First-principles data

formula & space group & system & functional & result & experiment \\
\hline
monoclinic Ga$_2$Te$_5$ & C2/m & - & HSE & theoretical band-gap energy 0.69 eV & Ga2Te5 (I4/m): smallest direct gap = 1.36 eV (film, optical absorption corrected for scattering) \\
MnP-type WP & Pnma & (210) surface & r²SCAN & surface energy γ 1.77 J m⁻² & - \\
hexagonal Fe$_6$MgGe$_6$ & P6/mmm & - & r²SCAN & maximum local moment m$_{max}$ 2.49 μB; magnetization 0.00 T; abs(P(E$_F$)) 0.00 %; energy of the lowest non-ferromagnetic order relative to the ferromagnetic state -32 meV per magnetic atom & ordered moment = 1.59 μB (for Fe, powder neutron diffraction) \\
monoclinic BiIn$_2$Se & P2$_1$/c & - & r²SCAN+rVV10 & net magnetic moment μ 0.00 μB/atom & - \\
cubic Zn$_4$Se$_3$S & P$\bar{4}$3m & - & HSE & theoretical band-gap energy 2.51 eV & - \\
tetragonal MnCa$_2$O$_4$ & I4/mmm & - & r²SCAN & theoretical minimum vertical gap between the valence and conduction bands 1.36 eV & - \\
monoclinic V$_3$TiO$_9$ & C2/m & - & r²SCAN+U & modulus of rigidity 54 GPa; Young modulus 142 GPa & - \\
monoclinic HfAg$_2$Te$_3$ & C2/m & - & r²SCAN & max. principal κ$_L$ (300 K, BTE, r2SCAN) 1.02 W/mK & - \\
monoclinic Sn$_6$S$_5$ & C2/m & - & r²SCAN+rVV10 & volume 24.4 Å³ per atom & - \\
orthorhombic AlLa$_3$O$_6$(110) surface & Cmc2$_1$ & - & r²SCAN+rVV10 & surface energy γ 1.06 J m⁻² & - \\
monoclinic Cu$_2$La$_3$ & C2/m & - & r²SCAN & bulk modulus B$_0$ 36 GPa & - \\
monoclinic YS$_2$ & C2/m & - & HSE & theoretical minimum vertical gap between the valence and conduction bands 3.13 eV & - \\